BiNbS2 (space group P63/mmc), wavelength: 633, thickness: 10 / PBEsol, from the optical spectrum / free-carrier plasma frequency ω_p: 5.03 eV
RaGaReN4 (space group I-4) / r2SCAN meta-GGA / cell volume per atom: 19 Å³/atom
BaHgOTe (space group Cmc21) / r2SCAN with independent particles and vdW-DF-cx's gap / ion-clamped dielectric constant within the independent-particle approximation (IPA): 7.92 / spread of the absorption onset energy E_onset between polarisations: 0.63 eV
KSi2N3 (space group Cmc21) / r2SCAN meta-GGA / effective mass of electrons: 0.67 m0
RbGeCl3 (space group P21/m) / r2SCAN meta-GGA / cell volume per atom: 31 Å³/atom [experimental value: volume 30.86 Å³/atom (diffraction)]
CuBa2LiP2 (space group Pnma, No. 62) / r2SCAN meta-GGA / ε(0): 21
LuCoNi3P2 (space group Pmn21) / r2SCAN meta-GGA / cell volume per atom: 12 Å³/atom
NbFe2LiO6 (space group R3, No. 146) / r2SCAN+U / maximum local magnetic moment: 3.97 μB / saturation magnetisation μ_0M_s: 0.00 T / energy of the lowest non-ferromagnetic order relative to the ferromagnetic state: -166 meV per magnetic atom
Ba2(IO3)(OH)3 (space group P31m) / DD-r2SCANH with spin-orbit coupling / offset of the lowest direct gap above the band gap computed with DD-r²SCANH: 0.15 eV
InTeCl (indium telluride chloride) (space group P3m1, No. 156) / HSE06+D3 / net spin moment: 0.0 μ_B/atom
Mn3SeS2 (space group Immm, No. 71) / r2SCAN+rVV10 / formation energy: -1.0 eV/atom
NaB5C (space group Pnma, No. 62) / HSE06 hybrid DFT / calculated electronic band gap: 2.3 eV
claudetite I (arsenic(III) oxide) / HSE06+D3 / cell volume per atom: 15 Å³/atom [experimental value: volume 15.41 Å³/atom (diffraction)]
Ru2TiGe (space group Fm-3m), wavelength: 633, thickness: 10 / DFT (PBE) / solar absorptance of a flat surface: 44 % / visible light transmission (VLT) at 10 nm film thickness: 11 % / width of the hyperbolic energy window: 0.00 eV / reflectance contrast between polarisations at 633 nm: 0 points / volume-normalized absorption cross-section of a small spherical particle in water, averaged over λ = 400–700 nm: 5.0 μm² per μm³ / volume-normalized absorption cross-section of a small spherical particle in water, averaged over λ = 700–1350 nm: 1.1 μm² per μm³
Rh2SbTe2 (space group P63/mmc, No. 194) / r2SCAN meta-GGA / net spin moment: 0.0 μ_B/atom
PaScBa2O6 (space group R-3, No. 148) / r2SCAN+rVV10 / formation energy: -3.7 eV/atom
CuIn3P2S2 (space group P-4m2) / r2SCAN meta-GGA / cell volume per atom: 23 Å³/atom
defect chalcopyrite Al2CdTe4 / DD-r2SCANH with spin-orbit coupling / offset of the lowest direct gap above the band gap computed with DD-r²SCANH: 0.00 eV
SrZr4As6O24 (space group R-3, No. 148) / GW (G₀W₀@r2SCAN) / calculated electronic band gap: 7.6 eV
Na2ThCl6 (space group P-31m) / r2SCAN+rVV10 / net spin moment: 0.0 μ_B/atom
La4H9 (space group P4/mmm, No. 123), wavelength: 633, thickness: 10 / r2SCAN+rVV10 / CIELAB yellow-blue coordinate b*: 23 / CIELAB chroma C*_ab: 25 / solar absorptance of a flat surface: 67 % / visible light transmission (VLT) at 10 nm film thickness: 62 % / width of the hyperbolic energy window: 0.15 eV / reflectance contrast between polarisations at 633 nm: 2 points
fluorite-type Ga2Pt (space group Fm-3m, No. 225) / DFT (PBEsol) / net spin moment: 0.0 μ_B/atom
SbCOI3 (space group P4mm) / r2SCAN+D4 / cell volume per atom: 38 Å³/atom
tetragonal BiLaOS2 / HSE06 hybrid DFT / calculated electronic band gap: 1.2 eV [experimental value: band gap 1.1 eV (layered BiS2-type, ceramic, 300 K, ultraviolet photoemission)]
RhTe3 (space group C2/m, No. 12) / r2SCAN+D4 / cell volume per atom: 28 Å³/atom
AgSeF5 (space group P4) / rev-vdW-DF2 / net spin moment: 0.0 μ_B/atom
TcZr6Sb2 (space group P-62m, No. 189) / r2SCAN meta-GGA / formation energy: -0.6 eV/atom
MoO2F2 (space group Cc) / DD-r2SCANH with spin-orbit coupling / offset of the lowest direct gap above the band gap computed with DD-r²SCANH: 0.00 eV
PbI2 (lead(II) iodide) (space group P63/mmc, No. 194), carriers: holes / PBEsol, with HSE06's band energies / acoustic-phonon share of the inverse hole mobility 1/μ_h (nearest 5%): 5 % / HSE06 valence-band density-of-states mass: 1.11 m0
HgNa2F4 (space group Fd-3m, No. 227) / r2SCAN meta-GGA / cell volume per atom: 15 Å³/atom
AuCu2Ni (space group P4/mmm, No. 123) / r2SCAN meta-GGA / cell volume per atom: 13 Å³/atom
Ir3Rh2Sr2B4 (space group F222, No. 22) / isotropic Eliashberg theory in PBEsol / isotropic Eliashberg T_c: 6.3 K